First-principles data

Calculations on Ta3NbW2Ag2 (Pmm2) (at 12 GPa) with r²SCAN yield a volume of 16.4 Å³/atom.
With HSE06, we obtain for FeLuSi (P-62m) (remark: doubtful: the cell isn't fully relaxed) a volume of 17.6 Å³/atom.
Calculations on ordered Ba$_{0.5}$Sr$_{0.5}$Ni$_{3}$ (R-3m) (under 4 GPa) with PET-OMat-S (machine-learned potential) yield a volume of 17.9 Å³/atom.
Calculations on AuBF$_{5}$ (P4/n) with HSE06+D3(BJ) yield a volume of 13.2 Å³/atom.
With MACE-MPA-0 (machine-learned potential), we obtain for Ba$_{2}$NiPdSb$_{2}$ (P-6m2) a volume of 29.3 Å³/atom.
Calculations on CuSb$_{3}$Sn$_{2}$ (Cc) with PET-OMat-S (machine-learned potential) yield a volume of 32.8 Å³/atom.
With r²SCAN, we obtain for MoP$_{2}$ (Cmc2$_{1}$) (uniaxial strain ε = -1.5% along [100]) a volume of 14.6 Å³/atom.
With r²SCAN, we obtain for CaSb$_{2}$Sc (I4/mmm) a volume of 28.5 Å³/atom.
With SevenNet-0 (machine-learned potential), we obtain for fcc Ag (under biaxial strain of -1.5% in the (110) plane) a volume of 17.9 Å³/atom. In the lab, unstrained Ag (Fm-3m) shows a volume of 17.05 Å³/atom (293 K, diffraction).
Calculations on AgAl$_{4}$Ni$_{3}$ (P-4m2) (uniaxial strain ε = -0.8% along [001]) with PBEsol yield a volume of 13.1 Å³/atom.
Calculations on α-F$_{2}$Kr (under 4 GPa) with rVV10 yield a volume of 15.7 Å³/atom.
Calculations on BeCu2SiTeSe3 (P1) (P1 order with 67% unlike pairs) with PBEsol yield a volume of 20.6 Å³/atom.
Calculations on CH$_{6}$N$_{4}$O$_{4}$ (P2$_{1}$/c) (under 8 GPa) with PET-MAD-S 1.6+D3(BJ) (machine-learned potential) yield a volume of 7.0 Å³/atom. In the lab, CH6N4O4 (P21/c) at ambient pressure shows a volume of 9.09 Å³/atom (296 K, diffraction).
Calculations on LiSbSr (P6$_{3}$/mmc) with LDA yield a volume of 26.1 Å³/atom. Experiment gives LiSbSr (Pnma) a volume of 27.29 Å³/atom (diffraction).
With PBEsol, we obtain for Rb$_{3}$TaTe$_{4}$ (I-43m) a volume of 41.4 Å³/atom.
With PBEsol, we obtain for ordered YAs$_{0.75}$P$_{0.25}$ (Pm-3m) (remark: doubtful) a volume of 23.3 Å³/atom.
Calculations on ordered Ba$_{0.5}$Sr$_{0.5}$GaF$_{5}$ (Imm2) with SevenNet-l3i5 (machine-learned potential) yield a volume of 16.7 Å³/atom.
Calculations on CV$_{2}$Zr (Cmcm) with MACE-MPA-0 (machine-learned potential) yield a volume of 12.9 Å³/atom.
Calculations on AlN (Fm-3m) (uniaxial strain ε = -2% along [110]) with MEAM (force field) yield a volume of 8.5 Å³/atom. In experiments on unstrained AlN (P63mc), the volume is 10.43 Å³/atom (diffraction).
With r2SCAN+rVV10, we obtain for ordered SnReS$_{1.5}$Te$_{2.5}$ (P3m1) a volume of 25.0 Å³/atom.
Calculations on GeILaZn (R-3m) (under biaxial strain of +3.6% in the (0001) plane) with HSE06+D3 yield a volume of 31.0 Å³/atom.
With r²SCAN, we obtain for Cd6S5Te (R3) (at 3 GPa) a volume of 25.6 Å³/atom.
With r2SCAN+SOC, we obtain for Zr6GaP2 (P-62m) a volume of 19.4 Å³/atom.
Calculations on ordered WTe$_{0.75}$Se$_{1.25}$ (Cm) with r2SCAN+D3(BJ) yield a volume of 22.5 Å³/atom.